{"compound": "Ti-Rh compound TiRh3", "space_group": "#221", "system": "-1.5% strain applied along the [001] axis", "method": "PBEsol", "volume per atom [Å^3/atom]": 13.6, "lab value": "unstrained TiRh3 (Pm-3m): volume 13.96 Å³/atom (diffraction)"}
{"compound": "sodium indium telluride NaInTe2", "space_group": "#140", "method": "PET-OMat-S (machine-learned potential)", "volume per atom [Å^3/atom]": 32.3, "lab value": "volume 31.53 Å³/atom (diffraction)"}